First-principles data

LDA predicts that tetragonal CdSnO₂ (P4mm, tetragonal) (in the PbSnO₂ lattice) (remark: without LO-TO splitting) has a highest phonon wavenumber at q = 0 (without LO–TO splitting) of 520 cm^-1.
HSE06@PBE predicts that monoclinic In₂GeSiO₇ (Cm, monoclinic) ((001) plane strained biaxially by +2%, remaining dimensions unchanged) has a theoretical band gap Eg of 3.95 eV.
GFN1-xTB (tight binding) predicts that 2H-WSe₂ (uniaxial [11̄00] strain of -1%) has an average volume per atom of 18.7 Å^3/atom. Experiment gives unstrained WSe2 (P63/mmc) a volume of 20.15 Å³/atom (diffraction).
PBE+D3(BJ) predicts that 1T-HfSe₂ ((0001) plane strained biaxially by +3%, remaining dimensions unchanged) (remark: without LO-TO splitting) has a highest phonon wavenumber at q = 0 (without LO–TO splitting) of 204 cm^-1.
LDA predicts that tetragonal Ba₂RuTaO₆ (P4/mmm, tetragonal) (ε_biax = +1.2% in the (001) plane) has a D(E) averaged from about 0.2 eV below to about 0.2 eV above EF of 0.346 states/eV per atom, a DOS spin polarization near EF of -21.52 % and a maximum local spin moment of 0.700 μ_B.
PET-MAD-S 1.6 (machine-learned potential) gives monoclinic ordered Sn₀.₅Ge₀.₅Te (C2/m, monoclinic) (ordered variant in C2/m) a ΔEf of -0.13 eV per atom.
PBE predicts that orthorhombic ordered Ge₀.₈Si₀.₂ (Imma, orthorhombic) has an average volume per atom of 23.3 Å^3/atom.
PET-MAD-S 1.6+D3(BJ) (machine-learned potential) predicts that hexagonal ordered W₀.₅Mo₀.₅O₂ (P6̄m2, hexagonal) (uniaxial [11̄00] strain of +0.5%) has a total energy per atom referenced to zero strain of 0.487 meV/atom and a σ_uniaxial (tensile > 0) of 2.465 GPa.
HSEsol gives tetragonal Mn₂BiCl (P4mm, tetragonal) a magnetization M of 0.00 Bohr magnetons per atom.
GFN1-xTB (tight binding) gives hexagonal NbMoSe₂S₂ (P6̄m2, hexagonal) an average volume per atom of 17.8 Å^3/atom.
PET-OMat-S (machine-learned potential) gives rhombohedral ordered W₀.₅Mo₀.₅C (R3̄m, rhombohedral) an average volume per atom of 10.5 Å^3/atom.
PBE gives tetragonal TlGaAs₂ (P4/mmm, tetragonal) a D(E) averaged from about 0.2 eV below to about 0.2 eV above EF of 0.368 states/eV per atom.
PBE+rVV10L gives monoclinic Bi₃SbSe₃Te₃ (Pm, monoclinic) an electron effective mass m* of 0.11 m₀.
PBEsol gives LaSb2FeO6 (R3) a ΔEf of -1.76 eV per atom.
PET-MAD-S 1.6 (machine-learned potential) predicts that tetragonal YScN₂ (P4/mmm, tetragonal) has a compression modulus of 162 GPa.
r²SCAN gives hexagonal Rb₃Ag₃Bi₂ (P6̄m2, hexagonal) an average volume per atom of 35.9 Å^3/atom.
r²SCAN predicts that tetragonal BiNbO₄ (P4̄m2, tetragonal) has a theoretical minimum direct energy gap of 1.141 eV. Measurements on BiNbO4 (P-1) find a band gap of 3.36 eV (powder, diffuse reflectance).
PBE gives trigonal LaIn₂N₃ (P3̄m1, trigonal) a theoretical band gap Eg of 0.24 eV.
MACE-MPA-0 (machine-learned potential) predicts that orthorhombic CdCu (Amm2, orthorhombic) has an average volume per atom of 17.8 Å^3/atom.
PBE+D3(BJ) gives monoclinic ordered Sn₁.₅Ge₀.₅SiN₄ (Pm, monoclinic) (ε_biax = +1.6% in the (010) plane) a theoretical minimum direct energy gap of 0.842 eV.
SevenNet-0 (machine-learned potential) predicts that tetragonal PbSrNb₂O₆ (P4/mmm, tetragonal) has an average volume per atom of 13.7 Å^3/atom.
r²SCAN predicts that cubic K₂NaAlF₆ (Fm3̄m, cubic) (ε_biax = +1% in the (111) plane) has an average volume per atom of 13.4 Å^3/atom. In the lab, unstrained K2NaAlF6 (Fm-3m) shows a volume of 13.36 Å³/atom (diffraction).
PBE predicts that Ge3SiO8 (P2/m) (+1% biaxial strain in the (100) plane) has an average volume per atom of 9.4 Å^3/atom.
PBE gives TaHf2C3 (Immm) (on the lattice of TaTi2C3) a D(E) averaged from about 0.2 eV below to about 0.2 eV above EF of 0.217 states/eV per atom.